First-principles data

Compound & Symmetry & Case & observed & Method & Result \\
\hline
trigonal platinum technetium oxide (Pt2TcO6) & P-31m & - & - & DFT-r2SCAN & shear modulus 109 GPa; Young's modulus 283 GPa \\
orthorhombic manganese gold germanide (MnAuGe) & Cmcm & - & - & DFT-r2SCAN & volume 17 Å³ per atom \\
hexagonal titanium vanadium nitride (TiVN2) & P6_3/mmc & - & - & DFT-r2SCAN & volume 9 Å³ per atom \\
tetragonal titanium molybdenum germanide (Ti4MoGe3) & I4/mcm & - & - & DFT-r2SCAN & volume 16 Å³ per atom \\
HgCd4S5 & I-4 & - & - & r²SCAN+rVV10 & bulk modulus 63 GPa \\
orthorhombic In-Bi compound InBi & Pnnm & - & - & r²SCAN+rVV10 & density 7.52 g/cm³; energy above competing phases 36 meV/atom; cohesive energy 2.60 eV/atom; states at Fermi level 0.06 per eV per atom \\
anti-K2NiF4-type Ca4As2O & - & - & - & DD-r²SCANH with spin-orbit coupling & excess of the least direct gap over the band gap by DD-r2SCANH 0.26 eV \\
orthorhombic barium iron chromium oxide (Ba2FeCrO5) & Pmma & - & - & r²SCAN+U & net magnetic moment 0.0 μB per atom \\
hexagonal barium titanium sulfide (BaTiS3) & P6_3cm & - & band gap = 0.3 eV (hexagonal room-temperature phase, 300 K, scanning tunnelling spectroscopy), band gap = 0.3 eV (hexagonal, approximate value) & r²SCANh & calculated least direct gap 0.93 eV; calculated band gap with spin-orbit coupling 0.93 eV; density 3.97 g/cm³; energy above competing phases -11 meV/atom \\
tetragonal nickel sulfide (NiS) & P4_2/mmc & ISPIN = 1 & NiS (millerite, R3m): cohesive energy = 4.12 eV per atom; NiS (phase not stated): density = 5500 kg/m³ & r²SCAN+rVV10 & density 4.88 g/cm³; cohesive energy 4.44 eV/atom; states at Fermi level 0.10 per eV per atom \\
Cu20Zn3Be7O40 & P3m1 & - & - & DFT-r2SCAN & largest atomic moment 1.03 μB; magnetisation 0.07 T; lead of parallel spins over the best other order -27 meV per magnetic atom \\
Ga8C & P21 & - & - & DFT-r2SCAN & formation energy 0.0 eV per atom \\
tetragonal Mn-Ga-Al compound Mn5Ga2Al & P4/mmm & - & - & DFT-r2SCAN & volume 14 Å³ per atom \\
orthorhombic lutetium zinc oxide (Lu2ZnO4) & Pnma & - & - & DFT-r2SCAN & formation energy -3.2 eV per atom \\
monoclinic magnesium scandium telluride (Mg2Sc2Te5) & Cm & - & - & r²SCAN+rVV10 & calculated least direct gap 0.67 eV \\
rhombohedral LiAsF6 & R-3 & - & - & derived from diffusion Monte Carlo on cohesion (with LDA's fixed nodes) and from the RPA on formation and cohesion (on r²SCAN's orbitals) & shortfall of the RPA's cohesive energy 0.23 eV per atom \\
tetragonal hafnium molybdenum nitride (Hf2Mo2N) & P4/mmm & - & - & DFT-r2SCAN & density 12.39 g/cm³; cohesive energy 6.53 eV/atom; states at Fermi level 0.687 per eV per atom \\
tetragonal silver copper oxide (AgCu2O4) & I4_1/a & - & - & DFT-r2SCAN & density 6.65 g/cm³; energy above competing phases 59 meV/atom; cohesive energy 3.60 eV/atom; states at Fermi level 0.13 per eV per atom \\
SrAu5Al2As & P1 & - & - & DFT-r2SCAN & volume 20 Å³ per atom \\
tetragonal iron nickel platinum silicide (Fe4Ni3PtSi16) & I4/mmm & - & - & DFT-r2SCAN & bulk modulus 187 GPa \\
CaCu5-type Co5Y & - & - & - & DFT-r2SCAN & formation energy -0.1 eV per atom \\
Y3FeNi & C2/m & (20-1) surface, no spin & - & DFT (LDA) & surface energy 1.1 J/m² \\
NiAs-type CoAs & - & - & CoAs (Pnma): band gap = 0 eV (a metal, no gap) & r²SCAN+rVV10 & calculated band gap 0.0 eV \\
cubic tin molybdenum oxide (SnMoO4) & P2_13 & ISPIN = 1 & - & r²SCAN+U+rVV10 & volume 16 Å³ per atom \\